Computed values

compound	symmetry	case	lab value	functional	remark	result
Ge1 Mg1 O6 Si1 Zn1	Cm	-	-	GGA-PBEsol	-	formation energy from the elements -2.12 eV atom⁻¹
MgRh2Zn	P4/mmm	neutral Mg-on-Zn antisite, 32-atom cell, from the pure elements	-	PET-OMAD-S (machine-learned potential)	-	energy of formation 0.05 eV
C7 Nb10	C2/m	-	-	MACE-MPA-0 (machine-learned potential)	-	cell volume per atom 13.0 A^3/atom
As1 Bi1 La2 O2 Ti1 Zn1	I2_12_12_1	-	-	SevenNet-l3i5 (machine-learned potential)	-	La2TiZnAs2O2–La2TiZnBi2O2 mixing energy (P-4m2 endmembers as reference) -1.935 meV atom⁻¹
Co2 Hf3 Ni2 Si5	Pmm2	neutral Hf vacancy (site 2 of 2), 24 atoms/cell	-	HSE	-	average DOS within approximately ±0.4 eV of the Fermi level 0.319 states/eV per atom; spin polarisation near the Fermi level 1.96 %; net spin magnetization integrated over the cell 2.93 μ_B; maximum spin magnetic moment on a single atom 1.856 μ_B
N4 Ta1 Ti2 Zr1	P2/m	vanadium replacing Ta, 1-in-4 replacement	-	GGA-PBEsol	doubtful	net spin magnetization integrated over the cell 0.000 μ_B
In3 Pd7	C2/m	neutral Pd vacancy (site 1 of 4), 30 atoms/cell	-	MS1	-	average DOS within approximately ±0.4 eV of the Fermi level 0.373 states/eV per atom
As3 Ga1 In3 P1	Cm	(010)-oriented surface, t_film = 10.5 Å	-	GGA-PBEsol	-	E_vac − E_CBM 4.16 eV
Al1 As1 Ga1 N1	P222_1	(110)-oriented surface, t_film = 3.6 Å	-	r²SCAN	-	nearest-neighbor distance averaged over all atoms 1.953 Å; height difference between the highest and lowest nuclei in the film 2.912 Å; shortest nearest-neighbor distance 1.783 Å
Ta2TiSiC4	P3m1	(11-20) surface, 8.2 Å film	-	HSE	-	calculated VBM–CBM gap 0.00 eV
Pt4Ni3Sn	I4/mmm	-	-	HSE	doubtful: the run may have ended in a false, metastable or unconverged electronic or spin state	average DOS within approximately ±0.2 eV of the Fermi level 0.313 states/eV per atom; spin polarisation near the Fermi level -40.35 %; maximum spin magnetic moment on a single atom 1.258 μ_B
β-Ge3N4	P63/m	Fe substituting for Ge, 1 in 18	-	r²SCAN+rVV10	-	substitution energy E_sub 2.13 eV
Pb3 Se1 Te2	Pmmn	(010)-oriented surface, t_film = 6.4 Å	-	HSE	-	calculated minimum direct band gap 1.668 eV
Ca2 Cu6 P5	I4/mmm	neutral P vacancy (site 3 of 3), supercell size: 26 atoms, reference: pure elements	-	DFT-LDA	doubtful: it includes the strain energy of another functional's geometry	energy of formation 2.12 eV
Mo2 Nb2 S3 Se5	Cm	As replacing Se (site 1 of 5), 1-in-15 replacement	-	HSE06+D3(BJ)	-	average DOS within approximately ±0.4 eV of the Fermi level 0.284 states/eV per atom
Mo6GaSi	Pm-3	-	-	mBEEF	-	average DOS within approximately ±0.4 eV of the Fermi level 0.456 states/eV per atom
Bi4 Ti1	C2/c	-	-	r²SCAN+SOC	-	average DOS within approximately ±0.2 eV of the Fermi level 0.572 states/eV per atom
Mo1 Nb1 Se6 W1	Cm	-	-	r²SCAN+D3(BJ)	-	cell volume per atom 20.8 A^3/atom
Ag3 Al5	P3m1	Zn replacing Al (site 6 of 10), doped with 3.33% zinc	-	GGA-PBEsol	doubtful: differences from other cells or methods may come from unequal k-meshes, smearings or other settings	average DOS within approximately ±0.4 eV of the Fermi level 0.357 states/eV per atom
Ag1 Au1 Ca4 N2	Amm2	(010)-oriented surface, t_film = 7.0 Å	-	DFT-LDA	-	workfunction 2.59 eV
ZrTiGe2O8	Cm	neutral Ge vacancy (6-fold site), 36-atom cell	-	DD-r²SCANH	-	calculated energy separation between the highest filled and lowest empty states 1.639 eV; net spin magnetization integrated over the cell 4 μ_B; maximum spin magnetic moment on a single atom 0.931 μ_B
Zr8Ge2C3N3	P-3m1	neutral Ge vacancy, 48-atom cell, from the pure elements	-	r²SCAN+SOC	-	energy of formation 2.13 eV
chalcopyrite silver aluminium sulfide	-	Rh replacing Al, 1-in-8 replacement	undoped AgAlS2 (I-42d): band gap = 3.13 eV (single crystal, room-temperature gap)	HISS	doubtful	calculated widest DOS gap near the Fermi level E_F 1.456 eV
Al1 In2 Rh1	Pnma	-	-	GGA-PBEsol	-	cell volume per atom 19.1 A^3/atom
Ag5 Cu3	I4mm	(100)-oriented surface, t_film = 7.9 Å	-	r²SCAN	-	workfunction 4.23 eV
Li3SbNi2O6	C2/m	(010) surface, 13.4 Å film	-	LDA+U	-	net magnetic moment μ 0.33 Bohr magnetons per atom
Hf4Zn5GaAl6	Fmmm	middle pair	-	optB88-vdW	doubtful: it includes the strain energy of another functional's geometry	E_int of the pair (< 0 for attraction) 0.011 eV
In5 Ir2	C2/c	(001)-oriented surface, t_film = 3.8 Å	-	r²SCAN+SOC	-	average DOS within approximately ±0.2 eV of the Fermi level 0.562 states/eV per atom
Au1 Mo1 V2	-	(100) thin film, about 9 Å thick, orientation given in the ordered crystal's axes, with silver in place of the outermost gold	-	GGA-PBEsol	-	nearest-neighbor distance averaged over all atoms 2.563 Å; vertical height h between the lowest and highest atoms 8.186 Å; nearest-neighbour distance from a substitution site to the rest of the slab 2.748 Å
Ti2Ru3Ga	P4/mmm	(101) surface, 11.5 Å film	-	r²SCAN+SOC	-	workfunction 3.67 eV
F6 Na2 Ru1	P-31m	neutral F vacancy, supercell size: 27 atoms, reference: pure elements	-	GGA-PBEsol	-	energy of formation 4.14 eV
N1 Sc3 Si1	-	(100) thin film, about 9 Å thick, orientation given in the ordered crystal's axes, with indium in place of the outermost scandium	-	GGA-PBEsol	-	average DOS within approximately ±0.2 eV of the Fermi level 0.526 states/eV per atom